With DFT-PBEsol, we obtain for Ag3Rb2FrSb2 (R-3m) (remark: doubtful) a static dielectric constant of 13.0.
With DFT-PBEsol, we obtain for SrBO3 (P1) (cell parameters taken from BaBO3) a static dielectric constant of 10.2.
Calculations on InY2RbS4 (P-6m2) with DFT-PBEsol yield a static dielectric constant of 17.3.
Calculations on 21R-SiC (uniaxially strained by +2.4% along [1-100]) with DFT-PBEsol yield a static dielectric constant of 10.7. Measurements on unstrained SiC (α, P63mc) find a static permittivity of 9.7 (298 K).
With DFT-PBEsol, we obtain for SnCaSeO6 (P312) a static dielectric constant of 10.6.
Calculations on Ba2HFI2 (P-4m2) with DFT-PBEsol yield a static dielectric constant of 9.7.
With DFT-PBEsol, we obtain for Ga2S2Te (I41md) a static dielectric constant of 9.6.
Calculations on GaAl2Lu2N5 (R-3m) (uniaxially strained by -2.4% along [1-100]) with DFT-PBEsol yield a static dielectric constant of 40.4.
Calculations on alpha-V2Zn2O7 ([010], [100] shear strain component = +0.75%) with DFT-PBEsol yield a static dielectric constant of 9.9. In experiments on unstrained V2Zn2O7 (C2/c), the static permittivity is 9.67 (polycrystal, microwave dielectric measurement).
Calculations on CdZn3SeS3 (Amm2) with DFT-PBEsol (remark: doubtful) yield a static dielectric constant of 9.9.
Calculations on ZnBeSe2 (Pna21) (pressurized to 1.5 GPa) with DFT-PBEsol yield a static dielectric constant of 8.9.
With DFT-PBEsol, we obtain for Ba2ZrTiN4 (I-4) (on the lattice of Ba2HfZrN4) a static dielectric constant of 24.7.
With DFT-PBEsol, we obtain for Sr2SiN2F2 (P-3m1) a static dielectric constant of 7.5.
Calculations on SrIn2O4 (Pnma) (+2.4% uniaxial strain along [001], other dimensions held) with DFT (r2SCAN) yield a static dielectric constant of 14.0. Measurements on unstrained SrIn2O4 (Pnma) find a static permittivity of 11.2 (polycrystal, infrared reflectivity).
Calculations on HfZnSc2O6 (R3) with DFT (r2SCAN) yield a static dielectric constant of 19.8.
Calculations on Hf3Sr2O8 (C2/m) (pressurized to 3 GPa) with DFT (r2SCAN) yield a static dielectric constant of 13.4.